Simulation summary

ZrSSe in P6̄m2 | GFN1-xTB (tight binding) (remark: doubtful: it relaxed to a cell whose proportions differ from the given one's by over 8%) | cell volume per atom 22 Å³/atom
MnGeO₄ in Cmmm, -1% isotropic strain within the (001) plane | PET-OMat-S (machine-learned potential) | cell volume per atom 10 Å³/atom
CdZn₂S₃ (cadmium zinc sulfide) in R3, -1% isotropic strain within the (0001) plane | PET-MAD-S 1.6 (machine-learned potential) | cell volume per atom 21 Å³/atom
PbSnO₃ (lead tin oxide) in Amm2 | PET-OMat-S (machine-learned potential) | cell volume per atom 14 Å³/atom; vs lab value: PbSnO3 (Fd-3m): volume = 15.39 Å³/atom (diffraction)
TaCrN2 in P-6 | PBEsol | cell volume per atom 10 Å³/atom
ReTiSe₃Te in P3m1, under 6 GPa | vdW-DF | cell volume per atom 22 Å³/atom
ordered Cd₀.₂₅Zn₀.₇₅Te in P3m1 | CHGNet 0.3.0 (machine-learned potential) | cell volume per atom 31 Å³/atom
Zn₃In₂S₆ (zinc indium sulfide) in P3m1 | SevenNet-l3i5+D3(BJ) (machine-learned potential) | cell volume per atom 22 Å³/atom; vs lab value: volume = 22.29 Å³/atom (diffraction)
Ba₄InNbO₈ (barium indium niobium oxide) in C2/m, +3% isotropic strain within the (100) plane | PBE | cell volume per atom 18 Å³/atom
stannite CdCu₂SiTe₄ | PBEsol | cell volume per atom 27 Å³/atom
C40 WSi₂, +1% isotropic strain within the (112̄0) plane | PBEsol | cell volume per atom 14 Å³/atom; vs lab value: unstrained WSi2 (I4/mmm): volume = 13.48 Å³/atom (diffraction)
GaInSeTe in P6̄m2, +0.5% isotropic strain within the (0001) plane | PET-OMat-S+D3(BJ) (machine-learned potential) | cell volume per atom 30 Å³/atom
P-AuBr | PBE+D3 | cell volume per atom 26 Å³/atom; vs lab value: volume = 28.02 Å³/atom (diffraction)
ScTi3N4 in Cmmm | GFN1-xTB (tight binding) | cell volume per atom 9 Å³/atom
HfSnO₄ (hafnium tin oxide) in I4₁/a | PBEsol | cell volume per atom 11 Å³/atom
Mg-Cu compound Mg₂Cu in P6₂22 | r2SCAN | cell volume per atom 18 Å³/atom; vs lab value: Mg2Cu (Fddd): volume = 18.22 Å³/atom (diffraction)
hexagonal CdSe | r2SCAN+SOC | cell volume per atom 29 Å³/atom; vs lab value: volume = 28.05 Å³/atom (diffraction)
Hf3WCN3 in P4mm | PBE | cell volume per atom 12 Å³/atom
Ba3In2O6 in I4/mmm, +2.4% uniaxial strain along [001] | MACE-MPA-0 (machine-learned potential) | cell volume per atom 18 Å³/atom; vs lab value: unstrained Ba3In2O6 (I4/mmm): volume = 17.33 Å³/atom (diffraction)
GeO2 in I41/amd | MACE-MPA-0 (machine-learned potential) | cell volume per atom 11 Å³/atom; vs lab value: GeO2 (P42/mnm): volume = 9.21 Å³/atom (diffraction)
GeSi4C5 in R3m | r2SCAN | cell volume per atom 11 Å³/atom
β-Sc₃LaB₄O₁₂ in R32 | PBEsol | cell volume per atom 11 Å³/atom; vs lab value: Sc3LaB4O12 (Cc): volume = 11.10 Å³/atom (diffraction)
AuBi4 in Ccce | LDA | cell volume per atom 29 Å³/atom
D03 GaFe₃ | PBE | cell volume per atom 12 Å³/atom; vs lab value: GaFe3 (Pm-3m): volume = 12.45 Å³/atom (diffraction)
half-Heusler ScPtSb in F-43m | PET-OMAD-S (machine-learned potential) | cell volume per atom 21 Å³/atom
Ni₃PdGe₂Si₂ in Pm, -1% isotropic strain within the (001) plane | PET-OMat-S (machine-learned potential) | cell volume per atom 14 Å³/atom
Ag2CO3 in P21/m, -2.4% uniaxial strain along [010] | WC | cell volume per atom 12 Å³/atom; vs lab value: unstrained Ag2CO3 (P21/m): volume = 12.57 Å³/atom (diffraction)
Al₃PAsSb in P3m1 | PET-OMAD-S+D3(BJ) (machine-learned potential) | cell volume per atom 23 Å³/atom
ordered Si₀.₅Sn₀.₂₅Ge₀.₂₅ in P4̄m2 | LAK | cell volume per atom 25 Å³/atom
Au in Im-3m | BLYP | cell volume per atom 19 Å³/atom; vs lab value: Au (Fm-3m): volume = 16.88 Å³/atom (293 K, diffraction)
MnCoPtNi in Pmmm | LDA (remark: doubtful) | cell volume per atom 11 Å³/atom
double perovskite WMgSr₂O₆ in I4/m | PBEsol | cell volume per atom 12 Å³/atom